First-principles data

[r²SCAN+rVV10] GaCuI4 in P-42c: ρ = 5.10 g/cm^3, ΔE vs. competing phases = 13 meV atom⁻¹, atomisation energy per atom = 2.60 eV atom⁻¹
[r2SCAN meta-GGA] Al5ZnFe2 in Pnnm: ρ = 4.18 g/cm^3, ΔE vs. competing phases = 64 meV atom⁻¹, atomisation energy per atom = 3.73 eV atom⁻¹, DOS(E_F) = 0.12 per eV per atom
[DFT (PBEsol)] rocksalt titanium(III) nitride, compare: elements: GGA-PBEsol atomic volume = 9.29 Å³ per atom, E_f (PBEsol) = -1.920 eV atom⁻¹; vs lab value: volume 9.49 Å³/atom (diffraction), formation enthalpy -336.4 kJ/mol, or -1.743 eV/atom (cubic, 298 K)
[r2SCAN meta-GGA] Co2Cs7Cl6F5 in P4/mmm: formation enthalpy = -2.2 eV atom⁻¹
[r2SCAN meta-GGA] Ca2SrAsN in Pnma: ρ = 3.70 g/cm^3, ΔE vs. competing phases = 17 meV atom⁻¹, atomisation energy per atom = 3.94 eV atom⁻¹
[r²SCAN+U] FeLiO3 in Fddd: maximum local magnetic moment = 2.65 Bohr magnetons, magnetization = 0.00 T, energy of the lowest non-ferromagnetic order relative to the ferromagnetic state = -70 meV per magnetic atom
[r²SCAN+rVV10] In2Li5Te in P3m1: shear modulus μ = 17.9 GPa, elastic modulus = 45 GPa
[r²SCAN+rVV10] CsNi2As2 in I4/mmm: computed band gap = 0.0 eV
[r²SCANh] Al2CuAsN4 in I-4: computed band gap = 2.3 eV
[r2SCAN meta-GGA] Ti3In2TeO12 in C2: formation enthalpy = -2.4 eV atom⁻¹
[DFT (PBE)] In2RhSm in Cmcm: formation enthalpy = -0.6 eV atom⁻¹
[r2SCAN meta-GGA] YLuTl2O4 in P3m1: V/N = 17 Å³ per atom
[HSE06 hybrid DFT] BaTiSeS2 in C2221: computed min. direct gap = 0.48 eV, ρ = 4.49 g/cm^3
[r2SCAN meta-GGA] EuAg5 in P6/mmm: net magnetization = 1.2 Bohr magnetons per atom
[a study of an altermagnet's splitting in HSE06 (with r²SCAN+U's k-mesh correction)] FeCl2F in C2/c (remark: from a coarse k-mesh): mean altermagnetic spin-splitting energy calculated with the HSE06 hybrid functional = 0.055 eV
[r²SCAN+D3] GdTeBr in Pmmn: ρ = 5.68 g/cm^3, ΔE vs. competing phases = 26 meV atom⁻¹
[r²SCAN+rVV10] Ge3As2Te2 in R-3m: V/N = 26 Å³ per atom
[r2SCAN meta-GGA] VHfSi in P4/nmm: bulk modulus K = 172 GPa
[r²SCAN+U] Fr2RbCoF6 in Fm-3m (remark: the magnetic order is undecided): net magnetization = 0.0 Bohr magnetons per atom
[r2SCAN meta-GGA] GaZnNiLi in F-43m: V/N = 12 Å³ per atom
[r2SCAN meta-GGA] PtMgBaSi2 in P4/nmm: ρ = 6.36 g/cm^3, DOS(E_F) = 0.373 per eV per atom
[r²SCAN+rVV10] BaSeF in C2/m: ρ = 5.33 g/cm^3, ΔE vs. competing phases = 23 meV atom⁻¹, atomisation energy per atom = 4.86 eV atom⁻¹
[r2SCAN meta-GGA] ZnNa2H4 in P21/m: computed min. direct gap = 4.75 eV
[r²SCAN+U] Rb2LiFeF6 in Fm-3m: computed band gap = 3.8 eV
[PET-MAD] TiSi5O12 in P1, temperature: 1200: mean linear thermal expansion coefficient from 300 to 1200 K by molecular dynamics with a universal interatomic potential = 4.8 ppm/K
[r²SCAN+rVV10] YI9 in R-3c: net magnetization = 0.0 Bohr magnetons per atom
[HSE06+D3] Cu3I2Cl in Cc: V/N = 24 Å³ per atom
[DFT (PBE)] Li5Cu2O7(O2)3 in P1: maximum local magnetic moment = 0.41 Bohr magnetons, magnetization = 0.05 T, magnitude of the spin polarisation of the Fermi-level density of states = 3 %, energy of the lowest non-ferromagnetic order relative to the ferromagnetic state = -2 meV per magnetic atom
[r2SCAN meta-GGA] U3Lu2O10 in C2/m: formation enthalpy = -3.7 eV atom⁻¹
[r2SCAN meta-GGA] Ti4Au4N3 in R-3m: bulk modulus K = 192 GPa
[DFT (PBE)] BiAuRb2 in Cmcm: computed band gap = 0.7 eV
[r²SCAN+rVV10] Na3AlF6 in P21/c: net magnetization = 0.0 Bohr magnetons per atom